Computed values

| Crystal | Space group | observed | Functional | Volume [Å3/atom] |
|---|---|---|---|---|
| NaTlF4 | I41/amd | - | DFT (r2SCAN) | 12.9 |
| hexagonal CsF4Li3 | P-62c | - | DFT (r2SCAN) | 15.3 |
| rhombohedral Al2MgSe4 | R-3m | - | r²SCAN+rVV10 | 23.9 |
| monoclinic AlInS2 | P2_1/c | - | r²SCAN+rVV10 | 25.3 |
| orthorhombic AsCdS3Tl | Pmn2_1 | - | r²SCAN+rVV10 | 27.0 |
| rhombohedral Be2SeTe | R3m | - | vdW-DF-cx | 19.8 |
| tetragonal lanthanum dialuminide | P4/nmm | - | DFT (r2SCAN) | 24.4 |
| monoclinic Au2Cd3Pt7 | P2/m | - | DFT-PBE | 16.9 |
| orthorhombic BCNi6 | Pmn2_1 | - | DFT (r2SCAN) | 9.1 |
| rhombohedral Cl6CuK2Sc | R3 | - | rev-vdW-DF2 | 27.4 |
| hexagonal Ce3Si3Ta2 | P6_3/mcm | - | DFT-PBE | 20.3 |
| trigonal GeIr2Te | P3m1 | - | DFT (r2SCAN) | 21.3 |
| monoclinic strontium pentafluoroaluminate | C2/c | SrAlF5 (P21/c): volume = 12.76 Å³/atom (295 K, diffraction) | DFT (r2SCAN) | 14.6 |
| NaMgAsO4 | Pnma | - | DFT (r2SCAN) | 11.6 |
| orthorhombic zinc(II) sulfate | Cmcm | ZnSO4 (Pnma): volume = 11.55 Å³/atom (diffraction) | DFT (r2SCAN) | 11.1 |
| Nb2TeSe2O12 | C2 | - | HSE06+D3 | 13.9 |
| monoclinic CdK2O4Si | P2_1 | - | DFT (r2SCAN) | 15.6 |
| monoclinic sodium yttrium bromide | C2/m | - | r²SCAN+rVV10 | 30.0 |
| hexagonal CeNiSi | P6_3/mmc | - | DFT (r2SCAN) | 18.6 |
| tetragonal CaCoSi | P4/nmm | - | DFT (r2SCAN) | 18.2 |
| Sr2NiFeO6 | Fm-3m | - | r²SCAN+U | 11.2 |
| Li3InO3 | P-31m | Li3InO3 (P-3c1): volume = 9.91 Å³/atom (diffraction) | DFT (r2SCAN) | 10.0 |
| NaPd3H | Pm-3m | - | r²SCAN+rVV10 | 12.9 |
| trigonal Gd2GeI2 | P-3m1 | - | r²SCAN+rVV10 | 33.4 |